First-principles data

Calculations on a two-dimensional structure of alpha-GeSe in Pnma (3-layer-thick film) with PBE yield an ionisation energy of 4.52 eV. In experiments on GeSe (orthorhombic (GeS-type, Pnma)), the ionisation energy is 5.47 eV (photoemission).
With optB88-vdW, we obtain for a two-dimensional structure of ZrTiS<sub>2</sub>Se<sub>2</sub> in Pm (1 monolayer) (remark: doubtful) an ionisation energy of 5.62 eV.
Calculations on a two-dimensional structure of Sb<sub>2</sub>Se<sub>2</sub>Te in R3m (1 monolayer) with PBE0@PBE (remark: doubtful) yield an ionisation energy of 5.89 eV.
Calculations on the (101) surface of rutile GeO<sub>2</sub> in P4<sub>2</sub>/mnm (12.1 Å thin film) with PBEsol yield an ionisation energy of 7.31 eV.